ilmenite-type ZnTiO$_3$ (space group R$\bar{3}$), neutral Ti vacancy ($\mathrm{V_{Ti}}$), 40-atom supercell / DFT-PBEsol / net spin moment of the cell: 4 μB / largest spin moment on one atom: 0.453 μB
orthorhombic ZnCdSnO$_4$ (space group Pmc2$_1$) / DFT-PBE (remark: doubtful: it includes the strain energy of another functional's geometry) / energy of mixing from Cd2SnO4 and Zn2SnO4 in the Pbam structure: 38.69 meV/atom
tetragonal AgCu$_2$AuSn$_2$(100) slab (space group I4mm), film thickness 4.2 Å / DFT-PBE / mean distance to the nearest neighbour: 2.612 Å / distance between the film's outermost nuclei: 4.087 Å / shortest distance between two atoms: 2.533 Å
monoclinic Nb$_2$O$_5$ (space group P2$_1$/m), 2D slab, layer count 1 / optB88-vdW / ionization potential: 9.62 eV [measured: Nb2O5 (phase not stated): ionisation energy = 7.79 eV]
Hg4TeS3 (space group P-43m) / PET-OMat-S+D3(BJ) (machine-learned potential) / volume: 28.2 Å³ per atom
CdZn5O6 (space group P3m1), Cu substituting for Zn (site 1 of 5), 1 in 15 / PBE+U+D3(BJ) / net spin moment of the cell: 1.001 μB / largest spin moment on one atom: 0.759 μB
tetragonal CdCr$_2$Se$_4$ (space group I4$_1$/amd) / mBJ / calculated widest gap near the Fermi level: 1.140 eV / calculated gap between filled and empty levels: 1.140 eV [measured: CdCr2Se4 (Fd-3m): band gap = 1.3 eV (300 K)]
monoclinic MgCd$_2$Zn$_3$O$_6$ (space group C2), neutral Cd interstitial ($\mathrm{Cd_{i}}$), vs. pure elements, 36 atoms/cell / PET-OMat-S (machine-learned potential) / formation energy: 2.78 eV
trigonal ScGaAlN$_3$(11$\bar{2}$0) slab (space group P3m1), film thickness 4.6 Å / DFT-PBE / surface energy: 2.48 J/m²
monoclinic TiSn$_2$S$_6$ (space group C2/m), 2D slab, 2L / PET-OMAD-S+D3(BJ) (machine-learned potential) / cleavage energy: 0.61 J/m²
orthorhombic Ag$_3$In (space group Cmmm), Pt at the Ag position ($\mathrm{Pt_{Ag}}$) (site 2 of 2), (110)-oriented, in-plane biaxial strain of +0.5%, 1 of 24 sites doped / revTPSS / density of states within about 0.4 eV of the Fermi level: 0.294 states/eV per atom
L10 MnGa (space group P4/mmm), (110) surface, 11.5 Å film / DFT-PBE / work function: 4.55 eV
FeB-type TiSi(010) slab (space group Pnma), film thickness 3.6 Å / DFT (LDA) (remark: doubtful: it includes the strain energy of another functional's geometry) / surface energy: 2.32 J/m²
zinc blende AlN, S at the N position ($\mathrm{S_{N}}$), on 1 of 27 sublattice sites / DFT-PBEsol / lattice constant a: 4.410 Å / mean distance from the doped site to its 4 nearest neighbours: 2.206 Å / change in volume per atom: 2.223 %
WC-type VN (space group P-6m2), (11-20) surface, 8.2 Å film / RPBE / work function: 3.96 eV [measured: VN (Fm-3m): work function = 2.75 eV (thermionic emission)]
MoS2, Sb substituting for Mo in a sheet, 1 in 12 / DFT-PBE / work function: 5.63 eV
GaAl (space group Pm) / PET-OMat-S (machine-learned potential) / formation energy: 0.04 eV per atom
zinc blende CdO(110) slab, film thickness 7.2 Å / PBE+SOC (remark: doubtful: it includes the strain energy of another functional's geometry) / surface energy: 0.88 J/m² [measured: CdO (Fm-3m): mean surface energy = 0.5 J/m² (rough surface enthalpy from heat of dissolution of powder, heat of solution calorimetry)]
orthorhombic NiGe, Fe at the Ni position ($\mathrm{Fe_{Ni}}$), x_Fe = 25% / DFT (LDA) / density of states within about 0.4 eV of the Fermi level: 0.393 states/eV per atom / spin polarisation near the Fermi level: -15.01 % / net spin moment of the cell: 0.829 μB / largest spin moment on one atom: 1.010 μB
CdI2-type HfS$_2$, 2D slab, 4L / DFT-PBE / mean electron effective mass: 0.43 electron masses
Na4HgP2 (space group R-3m), Sn substituting for P, 1 in 8 / LAK (remark: doubtful: it includes the strain energy of another functional's geometry) / substitution energy: 1.92 eV
trigonal ZrTe$_2$ (space group P$\bar{3}$m1), 2D slab, 2L / PBE+D3(BJ) / cleavage energy: 0.59 J/m²
orthorhombic ScAlN$_2$(010) slab (space group Pmmn), film thickness 8.7 Å / DFT (r2SCAN) / ionization potential: 4.11 eV
trigonal Mg$_6$O$_4$SeS (space group P$\bar{3}$m1) / DFT-PBEsol / density of states within about 0.4 eV of the Fermi level: 0.047 states/eV per atom